Q: What does r2SCAN meta-GGA give for Ba2CaO3 in C2/c (shear strain of +2.4% between the [001] and [010] directions)?
A: The min. optical phonon freq. at Γ (imag. as negative) is 45.60 cm^-1, the average high-frequency dielectric constant is 3.708 and the direction-averaged n(0) is 1.926.

Task: estimate the SevenNet-l3i5 (machine-learned potential) result for TiV4W in F-43m.
Answer: volume per atom 14.7 Å³ per atom

Task: estimate the HSE06 hybrid DFT result for InGa2PAs2 in Cm (remark: doubtful: it includes the strain energy of another functional's geometry).
Answer: formation enthalpy -0.42 eV/atom

Task: estimate the PBE0 result for ordered Rb0.5Cs0.5IS3 in Pm.
Answer: calculated lowest direct band-gap energy E_dir 2.764 eV

Q: What does SCAN give for zinc-blende CdTe in F-43m (shear strain of +2.25% between the [001] and [110] directions)?
A: The E_strain is 0.940 meV atom⁻¹ and the τ_shear is 0.451 GPa.

Task: estimate the HSE06 hybrid DFT result for TiNbCu6 in P4/mmm.
Answer: bulk modulus B 152 GPa

Q: What does MACE-MPA-0 (machine-learned potential) give for CdO in P63mc (remark: without LO-TO splitting)?
A: The top zone-centre optical mode is 439 cm^-1.
When CdO (rocksalt, Fm-3m) is measured, the highest zone-centre phonon is 262 cm⁻¹ (infrared measurements).

Task: estimate the DFT (PBEsol) result for W8Al3C in P422.
Answer: electronic DOS in a window of about ±0.4 eV centered on the Fermi energy 0.629 states/eV per atom

Q: What does r2SCAN meta-GGA give for Mg3Pb4S7 in R-3m?
A: The min. optical phonon freq. at Γ (imag. as negative) is 30.64 cm^-1.

Q: What does DFT (PBEsol) give for KCaAs in P4/nmm (on the lattice of KCaP)?
A: The calculated energy band gap is 1.66 eV.

Q: What does r2SCAN meta-GGA give for ordered SrZnGe0.5Sn0.5 in P-6m2?
A: The electronic DOS in a window of about ±0.2 eV centered on the Fermi energy is 0.215 states/eV per atom, the Hill shear modulus is 34.37 GPa, the polycrystalline Young's modulus (Hill) is 82.75 GPa, the elastic stiffness constant C11 is 114.3 GPa, the elastic stiffness constant C12 is 24.54 GPa and the elastic stiffness constant C13 is 25.69 GPa.

Q: What does PBEsol+DMFT give for SrV2PdS8 in P-3?
A: The largest paramagnetic-state d-shell local moment at long times is 0.058 μB and the largest unscreened (instantaneous) d-shell local moment is 1.716 μB.

Q: What does SCAN+rVV10 give for Nb6RuAlC4 in P-6m2 (remark: doubtful: it includes the strain energy of another functional's geometry)?
A: The formation enthalpy is -0.57 eV/atom.

Q: What does PBE0 give for NaICl2 in C2/c (+2% biaxial strain in the (001) plane)?
A: The min. optical phonon freq. at Γ (imag. as negative) is 31.95 cm^-1.

Q: What does DFT (PBEsol) give for Ag2Cu2InSn in I4mm?
A: The bulk modulus B is 93 GPa.

Task: estimate the r2SCAN meta-GGA result for ordered BeTe0.25Se0.75 in Amm2 (remark: without LO-TO splitting).
Answer: top zone-centre optical mode 562 cm^-1

Task: estimate the PET-MAD-S 1.6 (machine-learned potential) result for ordered Cs0.5K1.5ZnSe2 in Cm.
Answer: Hill shear modulus 8.97 GPa, polycrystalline Young's modulus (Hill) 23.64 GPa, VRH Poisson's ratio 0.318, longitudinal wave speed cL in a polycrystal 3.012 km s⁻¹, polycrystalline shear wave velocity 1.555 km s⁻¹ and elastic-constant Debye temperature TD 164.6 K

Task: estimate the PET-OMAD-S (machine-learned potential) result for BaCdSn2Te4 in P2/m.
Answer: formation enthalpy -0.57 eV/atom

Q: What does DFT (PBEsol) give for Al4PSb3 in Amm2?
A: The volume per atom is 26.8 Å³ per atom.

Q: What does DFT (PBEsol) give for NbRuZn2 in P4/mmm?
A: The volume per atom is 14.5 Å³ per atom.

Task: estimate the r2SCAN meta-GGA result for BeCu2GeTe4 in I-42m (on the lattice of BeCu2SiTe4).
Answer: average nearest-neighbor distance ⟨dNN⟩ 2.500 angstrom and mean bond length between the Ge site and its 4 nearest neighbours 2.640 angstrom

Q: What does r2SCAN meta-GGA give for ordered AlAs0.4Sb0.6 in I-4m2 ((001)-plane biaxial strain: +2%)?
A: The calculated lowest direct band-gap energy E_dir is 1.066 eV.

Q: What does optB88-vdW give for AsBi3P2 in Cm?
A: The volume per atom is 28.8 Å³ per atom.

Task: estimate the DFT (PBEsol) result for ScYAl2N4 in P2/m (remark: without LO-TO splitting).
Answer: top zone-centre optical mode 676 cm^-1

Q: What does HSE06 hybrid DFT give for ordered YP0.5Sb0.5 in P4/mmm?
A: The min. optical phonon freq. at Γ (imag. as negative) is 76.98 cm^-1.

Task: estimate the N12 result for Ba2Zn2SiPb in P-6m2 (+2.25% shear strain between [1-100] and [11-20]).
Answer: electronic DOS in a window of about ±0.2 eV centered on the Fermi energy 0.414 states/eV per atom, E_strain 1.103 meV atom⁻¹ and τ_shear 0.550 GPa

Task: estimate the HSE06 hybrid DFT result for ScRhNiLi in F-43m.
Answer: electronic DOS in a window of about ±0.2 eV centered on the Fermi energy 0.256 states/eV per atom, mean Fermi speed 8.555 10⁵ m/s, Hill shear modulus 43.00 GPa, polycrystalline Young's modulus (Hill) 114.3 GPa, elastic stiffness constant C11 154.9 GPa and elastic stiffness constant C12 89.80 GPa

Q: What does r2SCAN meta-GGA give for Al2Tl2SSe3 in P3m1 (-2% biaxial strain in the (0001) plane)?
A: The out-of-plane strain normal to (0001) is 1.118 %.

Q: What does DFT (PBEsol) give for orthorhombic NiGe in Pnma (-2% [001] uniaxial strain) (remark: without LO-TO splitting)?
A: The top zone-centre optical mode is 281 cm^-1.

Task: estimate the DFT (PBEsol) result for SrGaB2S5O in P1 (remark: doubtful: the cell and its end members may not have kept one structure).
Answer: ΔE_mix vs. R-3 SrGaB2O6 and R-3 SrGaB2S6 -42.44 meV atom⁻¹

Q: What does r2SCAN meta-GGA give for ordered TiS0.5SeTe0.5 in P3m1?
A: The electronic DOS in a window of about ±0.2 eV centered on the Fermi energy is 0.313 states/eV per atom.

Q: What does AM05 give for CaNiSi2 in P63/mmc?
A: The electronic DOS in a window of about ±0.2 eV centered on the Fermi energy is 0.317 states/eV per atom.